Calculated properties

formula	space group	theory	remark	result	experimental value
SnCu2Cl6	R3, no. 146	r2SCAN+rVV10	-	ΔHf -1.0 eV/atom	-
WFeO4Cl	P4/nmm, no. 129	r2SCAN+U+rVV10	-	hole effective mass in the ab plane 4.6 mₑ; mh* along c 8.4 mₑ	-
PtIr3Y2Si4	P-4m2, no. 115	r2SCAN	-	electronic DOS at the Fermi energy 0.34 per eV per atom	-
V2InCs3Cl9	C2/m, no. 12	r2SCAN+U+rVV10	-	Cs 5p orbital occupancy per atom 6.0; band center ε_5p − E_VBM of occupied Cs states -7.76 eV; In 5s orbital occupancy per atom 1.8; band center ε_5s − E_VBM of occupied In states -2.09 eV; In 5p orbital occupancy per atom 0.9; V 3d orbital occupancy per atom 3.5	-
C10H12Cl2O4	P21/c	HSE06	-	computed electronic band gap 3.5 eV	-
CuAgBaSe2	Cmme, no. 67	r2SCAN+rVV10	-	bandgap pressure coefficient αP -43.8 meV/GPa; computed band-gap deformation potential dE_g/d ln V 2.26 eV; computed volume deformation potential of the minimum direct band gap 1.55 eV; K 51.6 GPa	-
Zn3Y2Ge	Pmm2, no. 25	r2SCAN	-	Y 4d orbital occupancy per atom 2.4; centre of gravity of the occupied Y 4d states with respect to the Fermi energy -2.01 eV; Zn 3d orbital occupancy per atom 9.9; centre of gravity of the occupied Zn 3d states with respect to the Fermi energy -7.44 eV; Ge 4s orbital occupancy per atom 1.5; centre of gravity of the occupied Ge 4s states with respect to the Fermi energy -8.90 eV	-
Cu8HfMg3	P3m1, no. 156	r2SCAN	-	unscreened intraband plasma energy 4.04 eV; minimum unscreened ħω_p over polarizations 3.33 eV; lowest plasmon energy ħω_pl 12.23 eV; plasmonic FOM (−Re ε/Im ε) at 633 nm 0.73; solar absorptance αs (opaque) 28 %; visible light transmission (VLT) through a 10 nm film 25 %	-
Y2WCrSi2C	Cm	r2SCAN	-	elastic constant C44 116 GPa; elastic constant C55 85.9 GPa; elastic constant C66 87.4 GPa; elastic constant C15 30.3 GPa; elastic constant C25 -1.3 GPa; elastic constant C35 -3.0 GPa	-
BiZnAu	R-3m, no. 166	HSE06	-	computed Eg (with SOC) 0.00 eV	-
C9H10NO9Sm	P-1, no. 2	r2SCAN+rVV10	4f levels left out	computed electronic band gap 3.0 eV	-
(C6H8N2)(C6Br2F4)	P-1, no. 2	r2SCAN+rVV10	-	volume per atom 12 A^3/atom	volume 12.06 Å³/atom (106 K, diffraction)